DFT results

CsB₄C₂N₃ (space group C2/c, no. 15) by DFT-r2SCAN → cell volume per atom 15.4 Å3/atom
Lu₂MgS₄ (space group Fd3̄m, no. 227) by DFT-r2SCAN → cell volume per atom 23.4 Å3/atom; vs experiment: volume = 23.44 Å³/atom (diffraction)
Ca₅Ti₂N₆ (space group C2/m, no. 12) by DFT-r2SCAN → cell volume per atom 15.7 Å3/atom
Na₃Er₂IrS₆ (space group C2/m, no. 12) by DFT-r2SCAN → cell volume per atom 20.5 Å3/atom
Ga3Ge (space group Fm-3m) by r2SCAN+rVV10 → cell volume per atom 18.1 Å3/atom
Y2TeO6 (space group P212121) by DFT-r2SCAN → cell volume per atom 13.2 Å3/atom; vs experiment: volume = 13.08 Å³/atom (293 K, diffraction)
Ag6Mn5AuF36 (space group P-1) by r2SCAN+U → cell volume per atom 13.0 Å3/atom
Ir8ZnAl7 (space group Pm-3m) by DFT-r2SCAN → cell volume per atom 13.4 Å3/atom
Zr₆TaIn₃C₆Bi₂ (space group P3̄m1, no. 164) by r2SCAN+rVV10 → cell volume per atom 17.7 Å3/atom
Li₄BiTa₂SbO₁₂ (space group Pc, no. 7) by r2SCAN+rVV10 → cell volume per atom 10.6 Å3/atom
Mn₄RuSiB₂ (space group I4/mcm, no. 140) by DFT-r2SCAN → cell volume per atom 10.8 Å3/atom
OsW17S36 (space group Amm2) by vdW-DF3-opt2 → cell volume per atom 17.9 Å3/atom
CaZn(SO₄)₂ (space group C2/m, no. 12) by DFT-HSE06 → cell volume per atom 12.6 Å3/atom
Ga₂AlS₄ (space group P3̄m1, no. 164) by r2SCAN+rVV10 → cell volume per atom 20.4 Å3/atom
tungsten(IV) oxide (WO₂) (space group P2₁, no. 4) by r2SCAN+U → cell volume per atom 10.9 Å3/atom; vs experiment: WO2 (P21/c): volume = 11.09 Å³/atom (diffraction)
Ba21W6MoO42 (space group R-3) by r2SCANh → cell volume per atom 16.9 Å3/atom
delafossite silver cobaltite (space group R3̄m, no. 166) by r2SCAN+U → cell volume per atom 10.9 Å3/atom
Gd₈RhTa₇O₃₂ (space group C2, no. 5) by DFT-r2SCAN → cell volume per atom 12.6 Å3/atom
RbSc₂Hf₄B₁₀O₂ (space group P3m1, no. 156) by DFT-r2SCAN → cell volume per atom 10.9 Å3/atom
Si₂₉Te (space group I4̄, no. 82) by DFT-r2SCAN → cell volume per atom 20.5 Å3/atom
Zr₅Ta₃N₁₁ (space group Cm, no. 8) by DFT-r2SCAN → cell volume per atom 14.2 Å3/atom
CaSi₂Se₅ (space group Cmce, no. 64) by HSEsol → cell volume per atom 27.8 Å3/atom
nickel(II) dichromate (NiCr₂O₇) (space group P1̄, no. 2) by r2SCAN+U → cell volume per atom 16.4 Å3/atom
CsCu2TaS4 (space group Ama2) by r2SCAN+rVV10 → cell volume per atom 24.7 Å3/atom